First-principles data

When LuBrI2 (space group P21/m) is calculated with vdW-DF-cx, the volume is 35.5 A^3/atom.
When AlZn3 (space group R-3m) (+3% biaxial strain in the (0001) plane, other dimensions held) is calculated with DFT (r2SCAN), the lowest q = 0 optical phonon frequency ν_opt (minus sign if imaginary) is 88.34 cm-1.
When Fe2CoGe (space group P4/mmm) is calculated with DFT (LDA), the near-Fermi-level density of states (DOS, window half-width ≈ 0.4 eV) is 0.929 states/eV per atom, the near-EF spin polarization is -54.90 % and the highest spin magnetic moment among all atomic sites is 2.371 Bohr magnetons.
When rhombohedral Ag1 Au1 Br6 (space group R-3) is calculated with DFT (r2SCAN), the volume is 28.9 A^3/atom.
When Zr2InN MAX phase (uniaxial strain ∥ [0001]: +0.75%) is calculated with BEEF-vdW, the volume is 17.8 A^3/atom.
We ran hybrid DFT (HSE06) on tetragonal Al1 Sc1 Zr1 (space group I4mm) and found that its volume is 21.0 A^3/atom.
When cubic Ir7 Rh1 (space group Fm-3m) is calculated with DFT (r2SCAN), the near-Fermi-level density of states (DOS, window half-width ≈ 0.2 eV) is 0.933 states/eV per atom.
We ran MACE-MPA-0 (machine-learned potential) on BaSrIn2O6 (space group Fm-3m) and found that its elastic Debye temperature θD is 351.1 K.
When orthorhombic BN (boron nitride) (space group Fmm2) ([001], [010] shear strain component = +1.8%) is calculated with DFT (LDA), the calculated lowest direct bandgap is 4.393 eV. In the lab, BN (hexagonal (layered), P63/mmc) shows a smallest direct gap of 6.42 eV (film, 300 K, photocurrent excitation spectroscopy).
We ran EV93 on monoclinic Ba1 Mn1 O1 S1 (space group P2_1/m) and found that its highest spin magnetic moment among all atomic sites is 3.918 Bohr magnetons.
When orthorhombic Si2 Ti1 Zr1 (space group Pmn2_1) is calculated with SevenNet-l3i5 (machine-learned potential), the volume is 16.5 A^3/atom.
We ran DFT (r2SCAN) on monoclinic Hf1 Mo1 N4 Zr2 (space group P2/m) and found that its volume is 11.5 A^3/atom.